DFT results

crystal	space group	case	measured	method	remark	result
VMnGa	I4mm, No. 107	neutral vacancy on the Ga sublattice (v_Ga), relative to the pure elements, supercell of 27 atoms	-	mBEEF	doubtful: it includes the strain energy of another functional's geometry	defect formation energy 2.59 eV
Ga3P2As	Pmn21	-	-	PBEsol0	-	computed widest band gap in the vicinity of the Fermi level 2.622 eV; computed electronic gap between occupied and empty levels 2.622 eV
Mg2MnIr5B2	P4/mbm	-	-	PBEsol	not the ground state	DOS near EF (about ±0.4 eV) 0.370 states/eV per atom; spin polarisation of the electronic states near the Fermi level 36.49 %; largest single-site spin moment (m_max) 2.826 μB
PbBiO2Cl	Cmcm	(110) surface, 5.1 Å film	PbBiO2Cl (Cmcm): optical gap 2.45 eV (at an unstated temperature, by diffuse reflectance, on a powder)	HSE06	-	computed minimum vertical band gap 3.917 eV
CrPd5Te	P4/mmm, No. 123	neutral Pd on the Te site (Pd_Te), 28-site supercell	-	r2SCAN	not the ground state	DOS near EF (about ±0.4 eV) 0.775 states/eV per atom; spin polarisation of the electronic states near the Fermi level 46.69 %; total spin moment per cell 12.84 μB; largest single-site spin moment (m_max) 3.432 μB
NbPt12Zn3	P4/mmm, No. 123	substitutional Al on the Pt site (Al_Pt) (site 1 of 5), 1 out of 24	-	r2SCAN	-	ΔE_sub -0.27 eV
NbW3Mo2C3	P3m1	-	-	PBEsol	-	DOS near EF (about ±0.4 eV) 0.434 states/eV per atom
Ba4Sn11Ge	Imm2, No. 44	-	-	r2SCAN	-	heat of formation -0.46 eV/atom
Hf3VFe8	R3m, No. 160	neutral vanadium on the Hf site (next to 12 Fe and 4 Hf), relative to the pure elements, supercell of 36 atoms	-	PET-OMat-S (machine-learned potential)	-	defect formation energy 0.86 eV
Co2Pt2NiAl(010)	C2/m, No. 12	film 7.4 angstroms in thickness	-	vdW-DF-cx	doubtful: it includes the strain energy of another functional's geometry	surface energy per unit area 2.58 J m⁻²
Sc2ZrNiCu2Al2Ga	Amm2, No. 38	-	-	vdW-DF3-opt1	-	volume 15.8 Å3/atom
Ga8Sn	I4/mmm, No. 139	-	-	SevenNet-0 (machine-learned potential)	-	bulk elastic modulus 45 GPa
CoNi2	Immm	(001) surface, 11.0 Å film	-	HSE06	-	computed band gap 0.00 eV
AlGaSb2O8	Cm, No. 8	-	-	optB88-vdW	-	heat of formation -1.75 eV/atom
TaNb2C3(100)	P4/nmm, No. 129	film 7.9 angstroms in thickness	-	HSE06	-	workfunction 3.78 eV
Ag7Cu2(010)	P-1, No. 2	film 9.6 angstroms in thickness	-	LDA	-	workfunction 4.32 eV